Calculated properties

| formula | symmetry | system | experiment | theory | remark | result |
|---|---|---|---|---|---|---|
| Cd5MgSe6 | R3, rhombohedral | - | - | PBEsol | doubtful | mean electronic relative permittivity 7.004; long-wavelength refractive index (mean over directions) 2.647 |
| BaAuO2 | P63/mmc | +1.12% shear strain between [0001] and [11-20] | - | MACE-MPA-0 (machine-learned potential) | without LO-TO splitting | highest zone-center phonon frequency 650 cm⁻¹ |
| NiO2F2 | P-1, triclinic | under uniaxial strain of +2.4% in the [010] direction, other dimensions fixed | - | vdW-DF | - | calculated smallest direct gap 0.704 eV |
| Ni4RhCoLu6 | I4/mmm, tetragonal | - | - | vdW-DF-cx | - | net magnetic moment 0.04 μB per atom |
| CuLa2Ca | P4mm, tetragonal | - | - | PBEsol | - | density of states within about 0.2 eV of the Fermi level 1.069 states/eV per atom; mean Fermi velocity 2.841 10⁵ m/s; shear modulus (Hill average) 19.70 GPa; Young's modulus (Hill average) 48.52 GPa; elastic constant C11 64.97 GPa; elastic constant C12 11.32 GPa |
| Si2STeSe2 | Cm, monoclinic | - | - | r²SCAN+rVV10 | - | formation energy -0.44 eV per atom |
| TaTiSb | I4/mmm, tetragonal | shear strain of +5.4% between the [001] and [110] directions | - | PBEsol | - | density of states within about 0.2 eV of the Fermi level 0.620 states/eV per atom; energy relative to the unstrained cell 5.455 meV/atom; shear stress 1.744 GPa |
| AlAgCsFrCl6 | F-43m, cubic | - | - | PBEsol+SOC | - | Poisson's ratio (Hill average) 0.343; longitudinal speed of sound in a polycrystal 3.290 km/s; transverse speed of sound in a polycrystal 1.609 km/s; elastic Debye temperature 181.6 K |
| Li2KSbS4 | I-42m, tetragonal | shear strain of +4.5% between the [110] and [001] directions | - | r2SCAN | - | lowest optical phonon at the zone centre (negative if imaginary) 89.24 cm⁻¹; mean electronic relative permittivity 4.124; long-wavelength refractive index (mean over directions) 2.031 |
| NbCaO3 | R3c, rhombohedral | - | - | MS-PBEl | - | density of states within about 0.2 eV of the Fermi level 0.318 states/eV per atom |
| InGaS3 | Cmc21 | +1.5% biaxial strain in the (010) plane | unstrained InGaS3 (P61): band gap = 2.73 eV (imaging spectroscopic ellipsometry) | HSE12+SOC | - | calculated band gap 2.87 eV |
| Al2BP3 | I-4m2 | - | - | PBEsol | without LO-TO splitting | highest zone-center phonon frequency 640 cm⁻¹ |
| WNb3O8 | Pm-3m, cubic | +2.4% strain applied along the [111] axis | - | PBEsol | without LO-TO splitting | highest zone-center phonon frequency 555 cm⁻¹ |
| CdZn4Se4Te | Imm2 | - | - | r2SCAN | - | lattice constant a 4.117 Å; lattice constant b 4.137 Å; lattice constant c 29.33 Å; density 5.435 g/cm³; mean distance to the nearest neighbour 2.503 Å |
| SmSb2O4Br | P4/mmm, tetragonal | - | - | PBEsol | - | elastic constant C13 35.05 GPa; elastic constant C33 86.36 GPa; elastic constant C44 30.75 GPa; largest spin moment on one atom 4.966 μB; Poisson's ratio (Hill average) 0.261; longitudinal speed of sound in a polycrystal 4.426 km/s |
| InCdBiBr4Cl2 | C2 | - | - | EV93 | - | hole mass (harmonic mean over directions) 0.846 m_e |
| AuPtAg10 | Fmmm, orthorhombic | - | - | HSE06 | - | density of states within about 0.4 eV of the Fermi level 0.232 states/eV per atom |
| PbSe2 | Fd-3m, cubic | - | - | LDA | - | density of states within about 0.4 eV of the Fermi level 0.780 states/eV per atom |
| Sn2Pb2S2TeSe | Pm | - | - | LDA | - | lowest optical phonon at the zone centre (negative if imaginary) 28.92 cm⁻¹ |
| AuLiBa2O4 | P4/mmm, tetragonal | - | - | PBEsol | - | volume 15.6 Å³ per atom |
| SnNiO3 | R-3, rhombohedral | -0.75% strain applied along the [11-20] axis | - | PBEsol | - | volume 11.0 Å³ per atom |
| MgCrO2 | P4/mmm | - | - | PBEsol | not the ground state | bulk modulus 144 GPa |
| CdZn3O2SeS | P1, triclinic | - | - | r2SCAN | - | mean distance from Se to its 4 nearest neighbours 2.476 Å |
| SiP | P-3m1, trigonal | biaxially strained by -2% in the (0001) plane | - | LDA | - | energy relative to the unstrained cell 9.159 meV/atom; mean in-plane stress, positive in tension -3.864 GPa |
| Nb2Ta2CN | P3m1, trigonal | biaxially strained by -1% in the (0001) plane | - | r²SCAN+SOC | - | volume 13.5 Å³ per atom |
| NaCl2 | I4/mmm, tetragonal | - | - | r2SCAN | without LO-TO splitting | highest zone-center phonon frequency 468 cm⁻¹ |
| BiSc3SeTe5 | Cm, monoclinic | (100) plane strained biaxially by +2%, remaining dimensions unchanged | - | r²SCAN+rVV10 | - | lowest optical phonon at the zone centre (negative if imaginary) 41.89 cm⁻¹ |
| AlCaF6 | Fm-3m, cubic | +0.75% strain applied along the [111] axis | - | PBEsol | without LO-TO splitting | highest zone-center phonon frequency 581 cm⁻¹ |
| HgMn4SeTe4 | I-4, tetragonal | at the lattice parameters of Cd4HgSeTe4 | - | MS0 | - | net magnetic moment 2.00 μB per atom |
| SnSc2Se5 | P-1, triclinic | - | - | rVV10 | - | density 4.684 g/cm³; mean distance to the nearest neighbour 2.663 Å; lattice constant a 5.605 Å; lattice constant b 6.719 Å; lattice constant c 6.844 Å; mean distance from the Sc site to its 3 nearest neighbours 2.666 Å |
| Pt5CdP | P4/mmm, tetragonal | at the lattice parameters of MgPt5P | - | LDA+SOC | - | density of states within about 0.2 eV of the Fermi level 0.476 states/eV per atom |
| Ni5Co | Cmmm, orthorhombic | at the lattice parameters of CoCu5 | - | PBEsol | without LO-TO splitting | highest zone-center phonon frequency 250 cm⁻¹ |